Calculated properties

ZrTi3N2 (space group Imma) / r2SCAN meta-GGA / lattice constant a 6.194 Å / lattice constant b 6.999 Å / lattice constant c 7.341 Å / density 5.486 g/cm³ / mean distance to the nearest neighbour 2.106 Å / shortest distance from Zr to its first shell of neighbours 2.184 Å
Cu3InPd2 (space group P4/mmm) / DFT (PBEsol) (remark: without LO-TO splitting) / highest zone-center phonon 209 cm-1
GaInSc3N5 (space group Imm2) / DFT-LDA (remark: doubtful) / electron effective mass 0.44 m_e
Al2In (space group C2/m) / SevenNet-l3i5 (machine-learned potential) / volume 20.3 Å³/atom
ZnIr2Ge (space group Fm-3m) / rev-vdW-DF2 / elastic constant C44 62.99 GPa / Poisson's ratio (Hill average) 0.409 / longitudinal speed of sound in a polycrystal 4.288 km/s / transverse speed of sound in a polycrystal 1.686 km/s / elastic Debye temperature 235.5 K
SnTiBa2O6 (space group Fm-3m) / HSE06 hybrid DFT / computed band gap 4.58 eV
W3MoSe8 (space group P-6m2), +2.4% biaxial strain in the (0001) plane / rVV10 / lowest optical phonon at the zone centre (negative if imaginary) 14.21 cm⁻¹
RhAuO2 (space group P63/mmc) / M05-2X / computed band gap 5.16 eV
PtB (space group C2/m) / DFT (PBEsol) / density of states within about 0.4 eV of the Fermi level 0.264 states/eV per atom
Ni5Ir (space group Cmmm) / HSE06 hybrid DFT (remark: doubtful: the cell isn't fully relaxed) / formation energy -0.06 eV/atom
CdPt2B (space group P-3m1) / r2SCAN meta-GGA (remark: doubtful: it relaxed to a cell whose proportions differ from the given one's by over 8%) / elastic constant C44 26.01 GPa / Drude plasma energy (mean over directions) 5.599 eV / Drude plasma energy (in the basal plane) 5.370 eV / Drude plasma energy (along c) 6.030 eV / resistivity times mean free path, ρλ (mean over directions) 12.11 10⁻¹⁶ Ω m² / resistivity times mean free path, ρλ (in the basal plane) 12.23 10⁻¹⁶ Ω m²
CuPdCa2P2 (space group P-6m2) / HSEsol+SOC / computed band gap 0.00 eV
CoMoZrHf (space group P4mm) / vdW-DF2 / density of states within about 0.2 eV of the Fermi level 0.916 states/eV per atom / mean Fermi velocity 3.221 10⁵ m/s / spin polarisation near the Fermi level -11.28 % / largest spin moment on one atom 0.631 μB
ZrAg2Cl6 (space group R-3), +2% biaxial strain in the (0001) plane / M08-SO / computed smallest direct gap 7.170 eV
CoPtSe4 (space group P2/m), +1.5% uniaxial strain along [010] / rVV10 / lowest optical phonon at the zone centre (negative if imaginary) 105.2 cm⁻¹
BiInTe2 (space group R3m) / DFT (PBEsol) / formation energy -0.19 eV/atom
Ba2N2F (space group C2/c), +1% biaxial strain in the (001) plane / r²SCAN+SOC / computed band gap 0.00 eV
PbSn3Se2Te2 (space group Fmm2) / r2SCAN meta-GGA / volume 31.4 Å³/atom
AlZnRhIr (space group F-43m), -0.8% biaxial strain in the (110) plane / r2SCAN meta-GGA / density of states within about 0.2 eV of the Fermi level 0.234 states/eV per atom / mean Fermi velocity 9.715 10⁵ m/s / energy relative to the unstrained cell 2.334 meV/atom / mean in-plane stress, positive in tension -3.576 GPa
Hf3N4 (space group C2/m) / r2SCAN meta-GGA / lattice constant a 10.54 Å / lattice constant b 3.192 Å / lattice constant c 5.615 Å / density 10.79 g/cm³ / mean distance to the nearest neighbour 2.143 Å / β of the conventional cell 105.5 ° [observed: Hf3N4 (cubic (c-Hf3N4), I-43d): density 13.06 g/cm³]
Al5C3N (space group P63mc), +1% uniaxial strain along [11-20] / r2SCAN meta-GGA / volume 11.4 Å³/atom [observed: unstrained Al5C3N (P63mc): volume 11.22 Å³/atom (diffraction)]
InCuNO (space group Pmc21) / MACE-MPA-0 (machine-learned potential) / lowest optical phonon at the zone centre (negative if imaginary) 47.57 cm⁻¹
Zn4MgSSe4 (space group I-4m2), +1% uniaxial strain along [001] / HSE06 hybrid DFT / lattice constant a 4.006 Å / lattice constant c 28.85 Å / density 4.546 g/cm³ / mean distance to the nearest neighbour 2.453 Å / shortest distance from Se to its first shell of neighbours 2.467 Å / longest distance from Se to its first shell of neighbours 2.556 Å
PtPdH6 (space group R-3) / DFT (PBEsol) / lowest optical phonon at the zone centre (negative if imaginary) 103.4 cm⁻¹
AlBN2 (space group Pmn21), at 4 GPa / HSE06 hybrid DFT / computed band gap 5.72 eV
InGa5As5Sb (space group P3m1) / HSE06 hybrid DFT / computed smallest direct gap 0.250 eV
ZnMoZrHf (space group P4mm) / PBEsol+DMFT / largest lasting moment of a d shell in the paramagnet 0.108 μB / largest instantaneous moment of a d shell 1.714 μB / mass enhancement of the quasiparticles 1.043
CoCd4 (space group I4/m), +0.75% biaxial strain in the (001) plane / r2SCAN meta-GGA / volume 18.9 Å³/atom
WAg2S4 (space group I-42m) / r²SCAN+rVV10 / formation energy -0.41 eV/atom
FeSc5Te6 (space group P-31m) / DFT (PBEsol) / computed band gap 0.00 eV
AgAuCuSbSe4 (space group I-4) / BEEF-vdW / formation energy -0.07 eV/atom
Cd2Ag2I3Cl3 (space group Cm) / r2SCAN meta-GGA / transverse speed of sound in a polycrystal 0.974 km/s / elastic Debye temperature 105.0 K